M06-SX gives Gd2Ti2O7 [Fd-3m] a calculated widest band gap in the vicinity of the Fermi level of 5.077 eV, a calculated electronic gap between occupied and empty levels of 5.077 eV and a maximum spin magnetic moment on a single atom of 6.886 μ_B. When it is measured, the band gap is 3.5 eV (cubic pyrochlore) and the ordered moment is 6.7 μB (for Gd, give or take 0.1, the largest, on the ordered three quarters of sites, at 0.03 K, by neutron diffraction, on a powder).
GGA-PBEsol predicts that the (11-20) facet of Cs$_2$NaMnH$_6$ [P-3m1, No. 164] (thickness t = 6.2 Å) has an electron affinity χ of 1.64 eV.
r²SCAN predicts that Mg$_3$In [P6$_3$/mmc, No. 194] has an a-axis length of 6.319 Å and a c-axis lattice parameter of 5.133 Å.
GGA-PBEsol predicts that $\mathrm{O_{i}}^{0}$ in Sr$_5$Ca$_2$ [C2/m, No. 12] (28-atom supercell, Ca-rich conditions) has a formation energy of -5.34 eV.